Computed values

| Compound | Space group | System | Functional | Calculated band gap [eV] | observed |
|---|---|---|---|---|---|
| As₃Cl₃Cs₄ | Cm | - | PBE+D3 | 0.36 | - |
| Ta2WMoSe8 | P3m1 | - | r²SCAN | 0.00 | - |
| C15 CaIr₂ | Fd3̄m | - | r²SCAN | 0.00 | band gap 0 eV (a metal, no gap) |
| ordered K₁.₅Li₁.₅P₀.₅As₀.₅ | R3m | +1.6% biaxial strain in the (0001) plane, other dimensions held | GGA-PBEsol | 0.97 | - |
| O₅TaV | Cmmm | - | revPBE | 0.00 | - |
| ordered Ge₀.₂₅Si₀.₇₅O₂ | P312 | P312 order with 38% unlike pairs | PBE0@PBE | 7.11 | - |
| AlBiFe₂O₆ | R3 | +1.5% uniaxial strain along [0001] | HSE | 2.67 | - |
| Ge₂N₂O | Cmc2₁ | - | GGA-PBE | 2.57 | - |
| Ge₉Pb | Imm2 | -3% uniaxial strain along [100] | GGA-PBEsol | 0.00 | - |
| Fe₇Ru | P6̄m2 | - | optB88-vdW | 0.00 | - |
| As₂O₆Pb | P3̄1m | at 2.5 GPa | GGA-PBE | 1.96 | - |
| Ba₃O₉SnTi₂ | P4/mmm | at 8 GPa | r²SCAN | 2.23 | - |